DFT results

compound; space group; system; experiment; method; remark; result
Co2B; I4/mcm, No. 140; -; volume = 8.85 Å³/atom (diffraction); PET-OMat-S (machine-learned potential); -; volume per atom 9 Å^3/atom
GeBi2Sb2Te7; P-3m1, No. 164; -; -; DFT (LDA); -; "Hill shear modulus 28.81 GPa; Hill Young's modulus E_H 70.78 GPa; C11 89.42 GPa; C12 19.84 GPa; C13 29.84 GPa"
pyrite-type PbO2; -; under uniaxial strain of +1.5% in the [001] direction; unstrained PbO2 (P42/mnm): volume = 13.88 Å³/atom (diffraction); MACE-MPA-0 (machine-learned potential); -; volume per atom 14 Å^3/atom
V5TiC4; P4/m, No. 83; -; -; SCAN; -; N(E) within ~0.2 eV of E_F 0.502 states/eV per atom
C6H14F2N2O10Sn2; P-1, No. 2; -; -; TASK; doubtful; average electron effective mass 3.62 m_e
Hg3PbTe4; R3m, No. 160; -; -; LAK; doubtful: the gap is so narrow that the bands may be inverted; average electron effective mass 0.06 m_e
C2H6N10O2; P-1, No. 2; (001)-plane biaxial strain: +2%; -; r²SCAN+D4; doubtful; average electron effective mass 4.12 m_e
GaLiO2; R-3m, No. 166; -; -; optB88-vdW; -; average electron effective mass 0.32 m_e